First-principles data

| Crystal | Symmetry | Theory | Volume [Å³ per atom] | experiment |
|---|---|---|---|---|
| C<sub>7</sub>H<sub>10</sub>B<sub>2</sub>O<sub>5</sub> | P-1, no. 2 | r²SCAN+rVV10 | 9.0 | volume = 9.50 Å³/atom (100 K, diffraction) |
| PdSb3Se6 | P21/m | r²SCAN+rVV10 | 26.7 | - |
| Cu<sub>2</sub>Si<sub>4</sub>TaTi | P4mm, no. 99 | r²SCAN | 13.7 | - |
| Ag<sub>2</sub>RuSc<sub>8</sub> | C2/m, no. 12 | r²SCAN | 21.5 | - |
| NaTlNpF6 | P-31c | r²SCAN | 20.0 | - |
| FeNiO<sub>6</sub>Y<sub>2</sub> | P2<sub>1</sub>/c, no. 14 | r²SCAN+U | 11.0 | - |
| HfZrCo2Sb2 | Pm | r²SCAN | 18.4 | - |
| LaSnZr | P4/nmm, no. 129 | r²SCAN | 29.4 | - |